DFT results

Crystal & Symmetry & Case & Method & Theoretical E_gap [eV] & lab value \\
\hline
InMn2CuS4 & I-42m, No. 121 & - & HSE06 & 2.4 & - \\
CoYH6 & R-3m, No. 166 & - & HSE06 & 2.4 & - \\
ZnCsSbBr4Cl2 & C2, No. 5 & - & HSE06 & 3.8 & - \\
WTi2 & P-3m1, No. 164 & - & SCAN & 0.0 & - \\
Ag2TiCl6 & R-3 & - & PBEsol+DMFT & 1.4 & - \\
Na3FrI4 & Cmmm, No. 65 & - & DD-RSH-CAM & 5.5 & - \\
InSc5N6 & P2/m, No. 10 & - & LDA (VWN) & 0.4 & - \\
RbBrF & I4/mmm & - & DD-RSH-CAM+SOC & 5.6 & - \\
Ag2GeS3 & Cc & - & optPBE-vdW & 0.3 & Ag2GeS3 (Cmc21): band gap = 2.04 eV (powder, UV-vis diffuse reflectance) \\
ordered Sn0.1Si0.3Ge0.6 & Cm, No. 8 & - & HSE06 & 0.8 & - \\
Ni2CaAs2 & P-3m1, No. 164 & - & HSE06 & 0.0 & Ni2CaAs2 (I4/mmm): band gap = 0 eV (a metal, no gap) \\
GaAl3Si2O10 & Pnn2, No. 34 & - & HSE06 & 6.4 & - \\
Zn3Cd2S3Se2 & Imm2, No. 44 & under biaxial strain of +1% in the (010) plane & LDA & 1.0 & - \\
HgPAs & R3m & - & HSE06 & 0.6 & - \\
Zn2Hg3CdSe6 & P3m1, No. 156 & at the lattice parameters of CdHg3Zn2S6 & r²SCANh & 0.9 & - \\
IrHfLiGe & F-43m, No. 216 & +3% shear deformation between [001] and [110] & B3PW91 & 2.1 & - \\